[DFT-r2SCAN] rhombohedral ThIr₃(011̄2) slab in R3̄m, #166: workfunction = 4.18 eV
[DFT-r2SCAN] tetragonal Sm₂O₂Te in I4/mmm, #139: D_calc = 7.46 g/cm^3, energy relative to the most stable decomposition products = -159 meV per atom
[DFT-r2SCAN] K2Zn5As4 in Cmcm, (100) surface (remark: on (100), next to As and Zn): DFT-r2SCAN energy of side-by-side H₂ dissociation products = 0.20 eV
[r2SCAN+U+rVV10] orthorhombic NiPt₃O₆ in Cmmm, #65: maximum magnetic moment on an individual atom = 1.73 μB, saturation magnetization = 0.00 T, FM stabilisation energy against the most favourable competing order = -4 meV per magnetic atom
[DFT-HSE06] monoclinic sodium phosphanide (NaPH₂) in C2/c, #15: calculated VBM–CBM gap = 3.13 eV
[G0W0 from r2SCAN] SrCaMgSi2O7 in P21: offset of the lowest direct bandgap above the fundamental bandgap in one-shot GW before excitonic corrections = 0.40 eV
[RPBE] orthorhombic MnIr₂(3 1 1) slab in Cmmm, #65 (remark: on (311), next to Ir and Mn): RPBE energy barrier for O₂ dissociation from the molecularly adsorbed state = 0.21 eV, DFT-RPBE energy of side-by-side O₂ dissociation products = -3.16 eV
[DFT-r2SCAN] Lu3SbO7 in Cmcm: E_f = -3.19 eV atom⁻¹
[DFT-HSE06] monoclinic Ba₃La₄O₉ in Cc, #9: volume per atom = 17.6 A^3/atom
[r2SCAN+rVV10] orthorhombic MoRhP in Pnma, #62: compression modulus = 262 GPa
[r2SCAN+rVV10] orthorhombic holmium manganite(1 0 0) slab (remark: 4f levels left out): depth of the conduction band minimum below the vacuum level in semilocal DFT = 3.74 eV, semilocal ionization energy = 4.59 eV
[r2SCAN+rVV10] monoclinic indium orthotantalate: D_calc = 8.31 g/cm^3, energy relative to the most stable decomposition products = -62 meV per atom, E_coh per atom = 6.41 eV atom⁻¹
[r2SCAN+rVV10] rhombohedral Bi₃Te₄ in R3̄m, #166: magnetic moment per atom = 0.00 Bohr magnetons per atom
[DFT-r2SCAN] tetragonal Ta₂SiAs₃ in P4̄m2, #115: D_calc = 10.16 g/cm^3, energy relative to the most stable decomposition products = 141 meV per atom, E_coh per atom = 5.27 eV atom⁻¹, electronic density of states at the Fermi level N(EF) = 0.20 per eV per atom
[DFT-r2SCAN] orthorhombic LiDy₂Ir₂(1 0 0) slab in Immm, #71: surface energy = 1.39 J m-2
[DFT-HSE06] trigonal Co₄Ta₂O₉ in P3̄c1, #165: calculated Eg^dir = 3.65 eV
[r2SCAN+rVV10] orthorhombic europium tribromide (EuBr₃) in Cmcm, #63: compression modulus = 24 GPa
[DFT-HSE06] monoclinic YTe₂ in C2/m, #12: calculated Eg^dir = 1.67 eV
[DFT-PBEsol] hexagonal ZrIrSn in P6̄2m, #189: D_calc = 11.79 g/cm^3, energy relative to the most stable decomposition products = 19 meV per atom, electronic density of states at the Fermi level N(EF) = 0.16 per eV per atom
[DFT-r2SCAN] hexagonal HfMn₂ in P6₃/mmc, #194: E_f = -0.19 eV atom⁻¹ [measured: formation enthalpy -61 kJ/mol (give or take 0.021, by direct synthesis calorimetry)]
[DFT-r2SCAN] TiNb2C2 in R-3m: ⟨γ⟩_Wulff = 2.35 J m-2, relative area of the most exposed facet family in the Wulff construction = 74 %, flatness of the equilibrium crystal shape = 1.03, equilibrium crystal shape (ECS) elongation = 1, Wulff shape sphericity Ψ = 0.86, 5 nm particle formation energy = -0.513 eV atom⁻¹
[DFT-r2SCAN] Ca3Au3In in Cmcm, (011) surface: surface energy = 0.78 J m-2
[r2SCAN+rVV10] monoclinic SnTeS in P2₁/c, #14: closest approach in energy of the next band to the lowest conduction band in the vicinity of the CBM = 0.01 eV, lightest principal electron mass = 0.49 m_e, electron effective mass in the heaviest direction = 1.18 m_e, energy separation between the CBM and the opposite-spin conduction band edge = 0.00 eV, energy of the next band above the CBM at the same k-point, relative to the CBM = 0.10 eV, smallest separation ΔE_min to the next band for near-edge hole states = 0.11 eV
[DFT-HSE06] tetragonal Mg₂Cd₃Se₅ in I4̄m2, #119, neutral missing Se atom, in the selenium-rich limit: defect formation enthalpy ΔHf = 3.14 eV